Relaxed structures from a DFT study of interstitial K in GeAsSe (Pnna)

They can include metastable forms and reference structures, such as a clean host or a free molecule. Learned potentials proposed many of the starting structures, and made any amorphous part.

A periodic cell (As32Ge32KSe32, charge -1), relaxed in r2SCAN+rVV10:
97
Lattice="10.1717 10.1885 0 10.1717 -10.1885 0 10.1717 0 -11.9088" pbc="T T T"
K 13.609 -0.132 -11.175
Se 25.805 -1.608 -10.594
Se 20.682 -1.549 -10.637
Se 17.461 1.505 -10.649
Se 22.554 1.586 -10.638
Se 27.577 1.602 -10.563
Se 10.429 -1.409 -10.459
As 14.914 -5.965 -10.358
As 19.847 -5.84 -10.443
As 13.158 -4.218 -10.374
As 23.247 -4.212 -10.391
Se 15.913 -1.845 -10.368
As 14.771 4.18 -10.373
As 19.954 4.22 -10.429
As 18.2 5.958 -10.404
As 18.134 -4.136 -10.321
Se 11.809 1.934 -10.161
Ge 21.642 0.005 -9.146
Ge 26.723 -0.008 -9.102
Ge 24.374 -2.565 -8.96
Ge 16.585 0.017 -9.035
Ge 18.862 2.544 -9.011
Ge 23.961 2.546 -8.972
Ge 18.957 -7.672 -8.863
Ge 19.266 -2.462 -8.943
Ge 19.248 7.595 -8.883
Ge 21.525 -5.051 -8.804
Ge 14.219 -2.633 -8.815
Ge 13.639 2.676 -8.787
Ge 16.499 5.061 -8.83
Ge 21.624 5.083 -8.814
Ge 16.536 -5.087 -8.68
Ge 11.211 0.056 -8.741
As 13.129 -0.876 -7.458
As 23.293 -0.878 -7.533
As 14.815 0.907 -7.526
As 20.004 0.949 -7.542
As 25.033 0.879 -7.531
As 7.88 -1.037 -7.418
As 18.263 -0.787 -7.436
Se 10.559 -3.545 -7.282
Se 20.696 -3.413 -7.305
Se 17.449 3.485 -7.346
Se 22.519 3.497 -7.323
Se 15.596 6.615 -7.302
Se 17.365 -6.718 -7.245
Se 15.496 -3.622 -7.11
As 9.567 0.699 -7.054
Se 12.363 3.749 -7.121
Se 13.006 6.56 -4.833
Se 14.837 -6.64 -4.71
As 10.628 -0.81 -4.664
Se 9.748 3.536 -4.723
Se 14.954 3.511 -4.678
Se 8.132 -3.571 -4.604
Se 12.977 -3.509 -4.552
Se 18.098 -3.515 -4.642
As 5.553 -0.933 -4.597
As 7.212 0.891 -4.569
As 20.645 -0.885 -4.497
As 22.401 0.848 -4.526
As 12.36 0.921 -4.492
Se 19.965 3.475 -4.542
As 15.615 -0.862 -4.384
As 17.376 0.871 -4.381
Ge 8.84 5.07 -3.173
Ge 13.988 5.108 -3.236
Ge 11.569 7.534 -3.219
Ge 13.905 -5.115 -3.14
Ge 6.638 -2.55 -3.07
Ge 3.826 -0.074 -3.084
Ge 6.132 2.567 -3.137
Ge 11.22 2.585 -3.102
Ge 8.978 -5.111 -2.991
Ge 16.685 -2.559 -2.975
Ge 8.947 0.01 -3.036
Ge 16.306 2.563 -2.954
Ge 11.234 -7.72 -2.944
Ge 11.494 -2.514 -2.868
Ge 13.929 0.015 -2.796
Ge 19.042 -0.037 -2.796
Se 13.167 8.389 -1.678
As 15.603 -4.245 -1.561
As 7.165 4.179 -1.587
As 12.303 4.236 -1.633
As 10.55 5.973 -1.628
As 15.651 6.016 -1.625
As 12.355 -6.1 -1.48
Se 4.676 1.528 -1.541
Se 9.811 1.574 -1.473
As 17.36 4.242 -1.507
Se 8.01 -1.499 -1.443
Se 9.852 -8.714 -1.273
As 10.635 -4.359 -1.311
Se 13.129 -1.585 -1.286
Se 18.121 -1.62 -1.316
Se 14.853 1.631 -1.324

A periodic cell (As32Ge32KSe32, atomic moments summing to 0.6 μB), relaxed in r2SCAN+rVV10:
97
Lattice="10.1717 10.1885 0 10.1717 -10.1885 0 10.1717 0 -11.9088" pbc="T T T"
K 13.974 -0.079 -11.194
Se 25.79 -1.556 -10.629
Se 10.535 -1.431 -10.631
Se 17.471 1.405 -10.61
Se 22.506 1.53 -10.595
As 19.923 4.265 -10.559
Se 20.664 -1.614 -10.493
Se 27.689 1.594 -10.534
As 18.204 6.017 -10.477
As 13.202 -4.234 -10.39
As 14.842 4.224 -10.355
As 14.932 -5.998 -10.327
As 23.26 -4.224 -10.315
Se 16.015 -1.989 -10.272
Se 12.017 1.939 -10.281
As 19.969 -5.97 -10.157
As 18.227 -4.251 -10.159
Ge 26.697 0.005 -9.103
Ge 16.682 -0.085 -8.974
Ge 21.608 -0.009 -9.035
Ge 11.347 0.054 -8.976
Ge 18.926 2.527 -9.012
Ge 23.913 2.533 -8.96
Ge 19.299 7.67 -9.023
Ge 24.404 -2.532 -8.949
Ge 21.588 5.085 -8.919
Ge 18.855 -7.671 -8.786
Ge 14.244 -2.691 -8.786
Ge 19.326 -2.559 -8.76
Ge 13.781 2.656 -8.793
Ge 16.578 5.123 -8.834
Ge 16.518 -5.148 -8.605
Ge 21.67 -5.075 -8.599
As 7.988 -0.951 -7.502
As 13.141 -0.874 -7.519
As 23.324 -0.88 -7.485
As 14.888 0.853 -7.526
As 25.033 0.898 -7.51
Se 10.556 -3.502 -7.399
As 19.982 0.905 -7.406
Se 17.453 3.501 -7.373
Se 22.451 3.523 -7.361
As 18.288 -0.865 -7.307
As 9.705 0.807 -7.335
Se 15.683 6.702 -7.32
Se 17.404 -6.761 -7.14
Se 20.798 -3.457 -7.124
Se 12.521 3.64 -7.055
Se 15.492 -3.687 -7.043
Se 13.096 6.552 -4.763
Se 14.9 -6.591 -4.739
Se 19.939 3.499 -4.677
Se 18.22 -3.557 -4.577
Se 8.032 -3.515 -4.649
Se 13.022 -3.479 -4.612
As 20.748 -0.82 -4.615
As 22.463 0.928 -4.598
Se 14.955 3.424 -4.621
Se 9.826 3.495 -4.563
As 5.545 -0.887 -4.548
As 7.276 0.875 -4.479
As 10.565 -0.9 -4.362
As 15.665 -0.898 -4.362
As 12.324 0.83 -4.353
As 17.394 0.86 -4.387
Ge 13.987 -5.072 -3.166
Ge 13.984 5.042 -3.198
Ge 11.543 7.527 -3.197
Ge 11.242 -7.637 -3.066
Ge 8.895 -5.115 -3.148
Ge 3.796 -0.003 -3.068
Ge 6.172 2.609 -3.134
Ge 6.569 -2.55 -3.042
Ge 16.795 -2.562 -2.954
Ge 8.944 5.07 -3.029
Ge 11.643 -2.553 -2.908
Ge 19.144 -0.036 -2.895
Ge 11.241 2.508 -2.924
Ge 16.34 2.516 -2.915
Ge 8.885 0.009 -2.8
Ge 14.006 -0.026 -2.746
Se 13.139 8.487 -1.651
As 12.319 -5.992 -1.582
Se 4.628 1.669 -1.583
As 15.639 5.978 -1.607
As 10.557 -4.264 -1.53
As 15.647 -4.213 -1.543
As 7.18 4.188 -1.538
As 12.374 4.169 -1.525
As 17.4 4.242 -1.523
Se 9.901 -8.658 -1.384
As 10.646 5.912 -1.445
Se 7.91 -1.562 -1.337
Se 13.069 -1.604 -1.257
Se 18.254 -1.592 -1.342
Se 9.793 1.568 -1.277
Se 14.926 1.56 -1.251

A periodic cell (As32Ge32KSe32, charge +1), relaxed in r2SCAN+rVV10:
97
Lattice="10.1717 10.1885 0 10.1717 -10.1885 0 10.1717 0 -11.9088" pbc="T T T"
K 14.123 0.063 -11.213
Se 20.683 -1.609 -10.573
Se 25.806 -1.605 -10.63
Se 17.502 1.428 -10.618
Se 22.549 1.571 -10.63
Se 27.669 1.573 -10.58
Se 20.691 8.69 -10.633
As 13.176 -4.242 -10.367
As 14.833 4.208 -10.358
As 19.957 4.205 -10.429
As 18.215 5.956 -10.428
As 14.926 -5.988 -10.344
As 23.264 -4.229 -10.347
Se 16.019 -1.976 -10.307
Se 12.007 1.914 -10.33
As 19.964 -5.974 -10.221
As 18.226 -4.242 -10.216
Ge 21.648 -0.009 -9.129
Ge 26.701 -0.014 -9.129
Ge 24.396 -2.549 -8.955
Ge 16.685 -0.084 -8.994
Ge 11.346 0.026 -9.026
Ge 18.861 2.542 -8.985
Ge 23.943 2.539 -8.959
Ge 19.301 7.634 -8.986
Ge 18.845 -7.673 -8.855
Ge 14.25 -2.674 -8.811
Ge 19.338 -2.54 -8.836
Ge 13.744 2.646 -8.812
Ge 16.54 5.109 -8.807
Ge 21.622 5.078 -8.811
Ge 21.653 -5.078 -8.651
Ge 16.527 -5.126 -8.644
As 14.883 0.851 -7.554
As 7.98 -0.953 -7.511
As 13.134 -0.87 -7.548
As 23.309 -0.879 -7.518
As 25.042 0.877 -7.53
As 20.035 0.958 -7.519
As 18.342 -0.826 -7.364
As 9.696 0.811 -7.403
Se 10.567 -3.489 -7.335
Se 17.424 3.487 -7.341
Se 22.516 3.502 -7.308
Se 15.649 6.686 -7.296
Se 17.412 -6.753 -7.198
Se 20.782 -3.451 -7.186
Se 15.522 -3.655 -7.078
Se 12.474 3.639 -7.087
Se 14.919 -6.559 -4.81
Se 13.059 6.595 -4.764
Se 8.017 -3.489 -4.668
Se 13.029 -3.456 -4.657
Se 14.927 3.469 -4.651
Se 19.919 3.5 -4.686
Se 18.164 -3.498 -4.634
As 5.541 -0.864 -4.555
As 22.386 0.868 -4.579
Se 9.791 3.505 -4.639
As 20.661 -0.892 -4.486
As 7.282 0.886 -4.499
As 10.552 -0.878 -4.389
As 15.635 -0.862 -4.394
As 12.305 0.86 -4.392
As 17.386 0.879 -4.392
Ge 8.888 -5.09 -3.171
Ge 13.973 -5.07 -3.229
Ge 6.175 2.644 -3.195
Ge 13.987 5.079 -3.207
Ge 11.623 7.582 -3.155
Ge 11.21 -7.64 -3.07
Ge 6.567 -2.525 -3.05
Ge 3.793 0.025 -3.082
Ge 8.893 5.101 -3.145
Ge 11.648 -2.533 -2.952
Ge 16.742 -2.533 -2.982
Ge 11.219 2.555 -2.981
Ge 16.313 2.55 -2.947
Ge 8.89 0.038 -2.809
Ge 13.979 0.012 -2.777
Ge 19.064 -0.005 -2.81
Se 4.589 1.755 -1.655
As 12.316 -5.981 -1.624
As 10.565 -4.241 -1.568
As 15.624 -4.217 -1.591
As 7.188 4.212 -1.591
As 12.328 4.237 -1.572
As 17.387 4.262 -1.551
As 10.593 5.996 -1.591
As 15.638 6.002 -1.612
Se 13.151 8.545 -1.598
Se 9.862 -8.606 -1.357
Se 13.068 -1.582 -1.293
Se 18.153 -1.582 -1.314
Se 7.903 -1.528 -1.35
Se 9.797 1.62 -1.311
Se 14.883 1.613 -1.288

A periodic cell (As32Ge32KSe32, charge +1), relaxed in r2SCAN+rVV10:
97
Lattice="10.1717 10.1885 0 10.1717 -10.1885 0 10.1717 0 -11.9088" pbc="T T T"
Se 15.642 -1.62 -10.612
Se 20.73 -1.622 -10.598
Se 22.632 1.51 -10.576
Se 12.387 1.563 -10.6
Se 17.469 1.574 -10.61
Se 20.678 8.591 -10.551
As 13.139 -4.273 -10.362
Se 27.571 1.569 -10.367
As 14.89 -6.01 -10.312
As 19.942 -6.003 -10.344
As 18.207 -4.244 -10.347
As 23.337 -4.228 -10.308
As 14.912 4.211 -10.309
As 19.969 4.232 -10.335
As 18.215 5.969 -10.254
Se 25.976 -1.832 -10.196
Ge 11.469 -0.004 -9.1
Ge 16.554 -0.02 -9.128
Ge 21.648 -0.045 -9.101
Ge 14.216 -2.567 -8.956
Ge 19.31 -2.564 -8.931
Ge 13.786 2.526 -8.929
Ge 18.885 2.526 -8.949
Ge 23.968 2.511 -8.877
Ge 18.899 -7.608 -8.808
Ge 21.624 -5.115 -8.767
Ge 26.75 -0.047 -8.829
Ge 19.333 7.635 -8.826
Ge 16.545 -5.093 -8.723
Ge 24.339 -2.671 -8.684
Ge 16.55 5.061 -8.653
Ge 21.646 5.077 -8.735
As 13.142 -0.892 -7.513
As 18.223 -0.877 -7.511
As 14.89 0.852 -7.515
As 19.978 0.861 -7.522
As 23.248 -0.891 -7.4
As 9.868 0.903 -7.434
As 24.995 0.853 -7.368
Se 15.61 -3.493 -7.263
Se 20.731 -3.514 -7.274
As 8.157 -0.869 -7.321
Se 12.35 3.48 -7.281
Se 17.46 -6.637 -7.189
Se 10.621 -3.515 -7.214
Se 17.495 3.431 -7.241
Se 22.526 3.473 -7.247
Se 15.577 6.521 -7.061
Se 18.065 -3.608 -4.812
Se 14.983 3.665 -4.83
Se 9.729 3.472 -4.726
Se 13.085 6.767 -4.7
Se 14.875 -6.669 -4.621
Se 8.005 -3.493 -4.609
Se 13.098 -3.46 -4.586
As 12.176 0.859 -4.572
Se 19.961 3.492 -4.586
As 20.796 -0.815 -4.491
As 5.473 -0.87 -4.385
As 10.489 -0.934 -4.411
As 15.642 -0.843 -4.368
As 7.207 0.889 -4.393
As 17.383 0.887 -4.365
As 22.522 0.939 -4.395
Ge 13.978 5.136 -3.261
Ge 8.868 5.095 -3.25
Ge 8.894 -5.078 -3.112
Ge 13.976 -5.088 -3.12
Ge 16.779 -2.63 -3.092
Ge 11.173 2.556 -3.08
Ge 16.269 2.688 -3.104
Ge 6.573 -2.534 -2.96
Ge 6.122 2.566 -2.961
Ge 11.662 7.686 -3.032
Ge 11.224 -7.626 -2.929
Ge 11.654 -2.524 -2.946
Ge 19.155 -0.002 -2.865
Ge 13.827 0.111 -2.945
Ge 3.815 0.02 -2.78
Ge 8.871 0.011 -2.791
As 12.285 4.249 -1.684
As 10.548 5.982 -1.668
As 15.675 -4.198 -1.558
Se 18.494 -1.878 -1.553
Se 14.496 1.996 -1.616
As 7.251 4.248 -1.565
As 15.597 5.987 -1.579
As 12.311 -5.942 -1.499
As 10.567 -4.196 -1.511
As 17.351 4.246 -1.544
Se 9.826 -8.659 -1.278
Se 2.857 -1.563 -1.32
Se 7.968 -1.567 -1.291
Se 12.992 -1.386 -1.31
Se 4.715 1.616 -1.289
Se 9.831 1.614 -1.348
K 16.216 -0.18 -0.678

A periodic cell (As16Ge16KSe16, charge +1), relaxed in r2SCAN+rVV10 with forces of up to 0.15 eV/Å left:
49
Lattice="10.1717 0 0 0 10.1885 0 0 0 11.9088" pbc="T T T"
Se 2.323 1.4 1.275
Se 0.349 8.49 1.303
Se 7.194 1.482 1.478
As 9.752 4.124 1.542
As 3.004 5.83 1.525
As 4.747 4.099 1.612
As 8.021 5.873 1.619
Se 5.679 8.225 1.694
Ge 1.298 10.079 2.765
Ge 3.628 2.409 2.997
Ge 8.715 2.481 3.024
Ge 9.159 7.545 3.023
Ge 6.394 10.058 3.042
Ge 1.288 4.975 3.095
Ge 3.969 7.426 3.13
Ge 6.362 4.994 3.251
As 9.871 0.839 4.409
As 2.888 9.19 4.436
As 4.639 0.755 4.521
As 8.155 9.238 4.519
Se 2.143 3.366 4.591
Se 0.445 6.565 4.628
Se 7.316 3.405 4.703
Se 5.319 6.443 4.8
Se 4.792 3.656 7.04
Se 7.925 6.58 7.095
Se 9.726 3.463 7.178
Se 2.929 6.776 7.234
As 2.014 0.888 7.285
As 0.343 9.255 7.355
As 7.184 0.864 7.49
As 5.447 9.298 7.484
Ge 3.788 5.09 8.635
Ge 8.858 5.079 8.66
Ge 0.981 2.533 8.824
Ge 6.082 2.656 8.755
Ge 6.59 7.542 8.794
Ge 3.634 0.081 8.899
Ge 1.452 7.666 8.865
Ge 8.925 10.152 8.996
Se 4.29 1.982 10.22
As 2.084 4.231 10.224
As 0.359 5.963 10.243
As 7.178 4.23 10.299
As 5.434 5.966 10.28
Se 8.26 8.321 10.363
Se 9.803 1.53 10.53
Se 2.737 8.8 10.534
K 5.86 9.917 11.272

A periodic cell (As32Ge32KSe32, charge +1), relaxed in r2SCAN+rVV10:
97
Lattice="10.1717 10.1885 0 10.1717 -10.1885 0 10.1717 0 -11.9088" pbc="T T T"
Se 25.814 -1.603 -10.63
Se 12.47 1.507 -10.581
Se 22.547 1.59 -10.598
Se 27.642 1.59 -10.625
Se 20.749 8.565 -10.59
Se 20.677 -1.586 -10.541
As 23.296 -4.248 -10.378
Se 17.409 1.548 -10.395
As 19.926 4.201 -10.352
As 18.199 5.969 -10.357
As 14.902 -5.945 -10.302
As 19.962 -5.937 -10.335
As 13.158 -4.192 -10.279
As 14.871 4.197 -10.335
As 18.21 -4.198 -10.245
Se 15.809 -1.842 -10.149
Ge 11.484 -0.038 -9.096
Ge 21.639 0.014 -9.099
Ge 26.727 -0.004 -9.146
Ge 18.882 -7.649 -8.959
Ge 24.383 -2.545 -8.974
Ge 13.799 2.526 -8.887
Ge 23.956 2.547 -8.931
Ge 19.305 7.641 -8.931
Ge 19.336 -2.54 -8.813
Ge 16.584 -0.033 -8.819
Ge 18.884 2.586 -8.826
Ge 21.607 5.08 -8.762
Ge 21.645 -5.096 -8.739
Ge 16.529 5.11 -8.747
Ge 16.547 -5.114 -8.641
Ge 14.164 -2.659 -8.634
As 8.048 -0.854 -7.521
As 23.324 -0.867 -7.524
As 9.807 0.878 -7.532
As 25.073 0.873 -7.53
As 13.083 -0.855 -7.378
As 14.835 0.885 -7.363
As 20.038 0.927 -7.442
Se 10.535 -3.514 -7.266
As 18.335 -0.85 -7.311
Se 12.354 3.482 -7.258
Se 22.52 3.493 -7.278
Se 15.599 6.708 -7.282
Se 17.493 -6.755 -7.245
Se 20.8 -3.505 -7.207
Se 17.433 3.553 -7.217
Se 15.58 -3.67 -7.027
Se 14.997 -6.506 -4.82
Se 7.881 -3.581 -4.801
Se 13.087 -3.397 -4.697
Se 19.891 3.497 -4.732
Se 18.189 -3.466 -4.574
As 22.333 0.866 -4.578
Se 9.806 3.533 -4.559
Se 14.877 3.536 -4.591
Se 13.11 6.74 -4.555
As 10.63 -0.769 -4.47
As 20.647 -0.929 -4.4
As 15.643 -0.848 -4.354
As 7.215 0.902 -4.355
As 17.376 0.907 -4.376
As 12.362 0.978 -4.368
As 5.462 -0.817 -4.348
Ge 8.866 -5.072 -3.25
Ge 13.988 -5.028 -3.261
Ge 11.17 -7.613 -3.095
Ge 6.607 -2.603 -3.074
Ge 6.108 2.704 -3.092
Ge 8.909 5.141 -3.076
Ge 13.988 5.118 -3.085
Ge 11.665 -2.474 -3.03
Ge 16.752 -2.507 -2.929
Ge 3.64 0.147 -2.941
Ge 11.227 2.591 -2.898
Ge 16.3 2.581 -2.933
Ge 11.654 7.683 -2.931
Ge 8.984 0.034 -2.842
Ge 13.988 0.045 -2.753
Ge 19.043 0.032 -2.779
As 12.281 -5.92 -1.698
As 10.548 -4.18 -1.674
As 15.597 -4.181 -1.561
Se 4.332 2.021 -1.608
As 7.265 -5.923 -1.547
As 5.521 -4.175 -1.531
Se 8.305 -1.831 -1.528
As 7.18 4.266 -1.529
As 12.318 4.27 -1.463
As 10.579 6.025 -1.469
Se 9.836 -8.545 -1.35
Se 13.023 -1.548 -1.305
Se 18.146 -1.534 -1.261
Se 2.797 -1.342 -1.298
Se 9.818 1.568 -1.252
Se 14.893 1.635 -1.257
K 5.944 -0.23 -0.657

A periodic cell (As32Ge32KSe32, charge -1), relaxed in r2SCAN+rVV10:
97
Lattice="10.1717 10.1885 0 10.1717 -10.1885 0 10.1717 0 -11.9088" pbc="T T T"
Se 17.602 1.459 -10.774
Se 20.559 8.813 -10.799
Se 15.711 -1.614 -10.744
Se 12.344 1.665 -10.695
As 24.988 4.238 -10.594
As 23.311 6.013 -10.583
Se 20.787 -1.619 -10.49
Se 22.511 1.588 -10.452
As 14.8 4.28 -10.467
As 18.254 -4.207 -10.386
Se 27.45 1.518 -10.43
As 19.928 -6.023 -10.341
As 23.238 -4.156 -10.31
Se 25.782 -1.59 -10.342
As 19.974 4.237 -10.317
As 18.22 5.964 -10.308
Ge 16.593 -0.03 -9.241
Ge 11.418 0.074 -9.227
Ge 14.213 -2.511 -9.13
Ge 19.331 7.787 -9.055
Ge 21.689 -0.03 -8.981
Ge 18.882 2.435 -9.041
Ge 13.786 2.564 -9.039
Ge 18.768 -7.637 -8.893
Ge 16.457 -5.093 -8.939
Ge 19.322 -2.579 -8.885
Ge 21.783 5.165 -8.883
Ge 26.618 0.002 -8.783
Ge 24.103 2.549 -8.824
Ge 16.447 5.038 -8.826
Ge 21.591 -5.14 -8.735
Ge 24.355 -2.613 -8.744
As 13.138 -0.838 -7.687
As 14.898 0.87 -7.676
Se 10.945 -3.1 -7.597
As 18.177 -0.882 -7.52
As 9.826 0.929 -7.511
As 19.93 0.861 -7.477
Se 17.143 3.163 -7.524
Se 15.547 -3.504 -7.427
As 8.142 -0.875 -7.418
Se 17.344 -6.593 -7.307
As 23.233 -0.985 -7.291
Se 12.434 3.476 -7.299
Se 20.675 -3.594 -7.201
Se 22.51 3.67 -7.248
Se 15.618 6.492 -7.157
As 24.962 0.743 -7.086
K 19.148 5.159 -6.601
Se 14.86 -6.641 -4.713
Se 18.132 -3.477 -4.677
As 5.598 -0.777 -4.665
Se 9.862 3.579 -4.702
Se 12.968 -3.532 -4.598
As 7.323 0.954 -4.48
Se 15.001 3.535 -4.453
Se 13.238 6.619 -4.52
As 20.745 -0.925 -4.396
As 15.628 -0.849 -4.39
As 12.292 0.831 -4.409
As 22.409 0.902 -4.436
As 10.53 -0.905 -4.332
As 17.401 0.864 -4.313
Se 19.834 3.375 -4.303
Se 7.979 -3.45 -4.244
Ge 13.953 -5.116 -3.156
Ge 8.926 5.142 -3.194
Ge 6.166 2.604 -3.095
Ge 16.709 -2.552 -3.007
Ge 3.902 0.014 -3.04
Ge 11.236 2.575 -3.03
Ge 11.759 7.641 -2.969
Ge 11.623 -2.558 -2.885
Ge 14.1 5.091 -2.898
Ge 11.254 -7.736 -2.798
Ge 8.836 -5.116 -2.831
Ge 19.093 -0.074 -2.755
Ge 8.853 0.034 -2.763
Ge 13.954 -0.002 -2.774
Ge 16.34 2.486 -2.794
Ge 6.336 -2.427 -2.692
As 15.641 -4.228 -1.584
As 7.241 4.241 -1.612
As 10.587 5.997 -1.564
As 12.357 -5.987 -1.47
Se 4.758 1.585 -1.473
As 12.273 4.196 -1.504
As 10.616 -4.228 -1.383
Se 3.015 -1.488 -1.399
Se 9.822 1.675 -1.354
As 7.254 -6.121 -1.258
Se 13.086 -1.6 -1.271
Se 18.098 -1.645 -1.301
Se 9.852 -8.76 -1.176
As 5.548 -4.372 -1.155
Se 8.037 -1.472 -1.173
Se 14.828 1.541 -1.216

A periodic cell (As16Ge16KSe16, charge -1), relaxed in r2SCAN+rVV10 with forces of up to 0.12 eV/Å left:
49
Lattice="10.1717 0 0 0 10.1885 0 0 0 11.9088" pbc="T T T"
K 4.21 0.395 0.631
As 4.605 4.323 1.38
Se 0.323 8.646 1.405
Se 7.278 1.335 1.456
Se 1.721 1.841 1.523
As 2.868 6.036 1.516
As 9.76 4.144 1.642
As 8.077 5.926 1.592
Se 5.754 8.276 1.653
Ge 1.208 0.03 2.948
Ge 3.695 2.524 2.992
Ge 8.636 2.473 3.048
Ge 6.27 5.058 3.057
Ge 3.991 7.522 3.099
Ge 9.151 7.579 3.061
Ge 6.397 10.06 3.146
Ge 1.314 5.039 3.184
As 2.903 9.231 4.474
As 9.744 0.883 4.571
Se 7.141 3.454 4.594
As 8.127 9.199 4.614
As 4.671 0.721 4.742
Se 2.347 3.586 4.705
Se 5.347 6.473 4.729
Se 0.381 6.598 4.696
Se 4.973 3.829 7.124
As 5.614 9.465 7.098
As 1.977 0.905 7.288
Se 9.753 3.679 7.262
Se 2.966 6.695 7.258
As 7.367 0.972 7.41
Se 7.952 6.811 7.436
As 0.309 9.248 7.468
Ge 3.85 0.079 8.624
Ge 6.303 2.717 8.731
Ge 1.026 2.606 8.806
Ge 3.939 5.155 8.795
Ge 8.884 5.21 8.857
Ge 1.527 7.661 8.873
Ge 8.887 0.004 9.123
Ge 6.388 7.804 9.076
Se 4.538 1.857 10.061
As 2.173 4.221 10.27
Se 3.095 8.72 10.32
As 7.282 4.183 10.442
As 0.492 6.02 10.37
Se 9.889 1.617 10.531
As 5.531 5.893 10.539
Se 8.029 8.7 10.706

A periodic cell (As32Ge32KSe32, charge -1), relaxed in r2SCAN+rVV10:
97
Lattice="10.1717 10.1885 0 10.1717 -10.1885 0 10.1717 0 -11.9088" pbc="T T T"
K 14.256 0.198 -11.117
Se 25.796 -1.517 -10.729
As 14.696 4.361 -10.666
Se 20.626 -1.529 -10.552
Se 22.549 1.594 -10.637
Se 27.695 1.596 -10.587
Se 20.712 8.631 -10.603
As 23.165 -4.086 -10.483
Se 17.381 1.304 -10.473
As 18.224 5.945 -10.509
Se 11.909 1.87 -10.364
As 19.901 4.135 -10.437
As 14.927 -5.96 -10.34
As 13.153 -4.24 -10.345
As 19.988 -5.975 -10.215
As 18.249 -4.224 -10.184
Se 15.977 -1.969 -10.129
Ge 26.712 -0.003 -9.165
Ge 24.352 -2.469 -9.09
Ge 21.606 0.06 -9.108
Ge 16.406 5.108 -9.052
Ge 11.38 0.005 -9.024
Ge 18.751 2.53 -8.959
Ge 23.958 2.549 -8.971
Ge 19.274 7.593 -9.011
Ge 18.889 -7.683 -8.853
Ge 13.912 2.571 -8.917
Ge 19.351 -2.525 -8.793
Ge 21.577 5.025 -8.834
Ge 21.727 -5.05 -8.707
Ge 14.19 -2.725 -8.707
Ge 16.575 -0.119 -8.693
Ge 16.544 -5.128 -8.633
As 23.306 -0.854 -7.561
As 25.054 0.888 -7.554
As 7.971 -0.968 -7.545
As 20.005 1.014 -7.472
Se 15.606 6.7 -7.481
As 13.037 -0.972 -7.44
As 9.707 0.778 -7.41
Se 17.262 3.561 -7.434
Se 10.471 -3.591 -7.334
As 18.401 -0.846 -7.254
Se 22.524 3.49 -7.315
Se 17.427 -6.777 -7.206
Se 20.836 -3.454 -7.202
As 14.803 0.681 -7.158
Se 12.578 3.668 -7.202
Se 15.509 -3.733 -7.017
Se 14.972 -6.513 -4.735
Se 7.964 -3.469 -4.671
As 15.706 -0.797 -4.665
Se 14.917 3.543 -4.688
Se 19.936 3.576 -4.725
Se 13.075 6.655 -4.682
Se 13.109 -3.495 -4.601
Se 18.184 -3.494 -4.588
As 22.367 0.867 -4.585
Se 9.808 3.517 -4.619
As 5.496 -0.872 -4.532
As 20.662 -0.92 -4.47
As 7.259 0.859 -4.49
As 12.263 0.876 -4.466
As 17.435 0.945 -4.495
As 10.553 -0.906 -4.401
Ge 8.897 -5.047 -3.182
Ge 6.204 2.622 -3.15
Ge 13.981 5.085 -3.17
Ge 11.185 -7.62 -3.098
Ge 14.051 -5.065 -3.081
Ge 3.757 0.043 -3.053
Ge 8.882 5.104 -3.117
Ge 11.618 7.609 -3.068
Ge 6.534 -2.524 -3.024
Ge 11.694 -2.531 -2.957
Ge 16.627 -2.521 -2.951
Ge 14.044 0.003 -2.99
Ge 11.218 2.533 -2.98
Ge 16.336 2.586 -3.035
Ge 19.02 -0.003 -2.852
Ge 8.886 -0.002 -2.818
Se 4.55 1.786 -1.652
As 12.281 -5.991 -1.606
As 10.571 -4.209 -1.565
As 12.321 4.217 -1.558
As 17.397 4.264 -1.575
As 15.638 5.994 -1.575
Se 2.938 -1.557 -1.501
As 7.255 4.128 -1.526
As 10.587 5.985 -1.545
Se 9.81 -8.577 -1.412
As 15.703 -4.311 -1.378
Se 13.161 -1.53 -1.387
Se 14.916 1.568 -1.425
Se 18.209 -1.577 -1.326
Se 7.872 -1.527 -1.325
Se 9.802 1.566 -1.312

A periodic cell (As16Ge16KSe16, atomic moments summing to 0.6 μB), relaxed in r2SCAN+rVV10 with forces of up to 0.13 eV/Å left:
49
Lattice="10.1717 0 0 0 10.1885 0 0 0 11.9088" pbc="T T T"
K 9.388 0.38 0.651
Se 2.319 1.422 1.399
Se 5.478 8.672 1.371
As 9.822 4.299 1.543
Se 6.935 1.881 1.563
As 4.755 4.222 1.647
As 3.046 5.965 1.619
As 8.086 6.017 1.566
Se 0.784 8.271 1.642
Ge 6.351 0.034 2.939
Ge 3.657 2.527 3.045
Ge 1.43 10.127 3.046
Ge 8.734 2.632 3.088
Ge 4.122 7.65 3.052
Ge 9.198 7.558 3.118
Ge 1.312 5.105 3.181
Ge 6.443 5.122 3.21
As 8.088 9.303 4.445
As 9.824 0.85 4.545
As 4.744 0.923 4.57
As 3.089 9.279 4.6
Se 2.199 3.479 4.653
Se 5.548 6.72 4.699
Se 7.406 3.655 4.787
Se 0.353 6.548 4.799
Se 10.046 3.813 7.104
Se 8.026 6.764 7.221
Se 4.717 3.672 7.3
As 0.558 9.486 7.281
As 2.299 1.03 7.426
As 7.159 0.973 7.358
Se 2.987 6.838 7.367
As 5.464 9.35 7.487
Ge 1.228 2.783 8.75
Ge 9.004 5.203 8.708
Ge 8.967 0.138 8.773
Ge 6.17 2.655 8.88
Ge 3.867 5.245 8.856
Ge 6.635 7.722 8.885
Ge 1.456 7.807 8.956
Ge 3.855 0.118 9.125
Se 9.666 1.956 10.148
As 7.311 4.311 10.298
As 2.187 4.322 10.421
As 0.432 6.028 10.397
As 5.604 6.086 10.389
Se 8.206 8.719 10.386
Se 4.835 1.685 10.601
Se 2.876 8.799 10.639
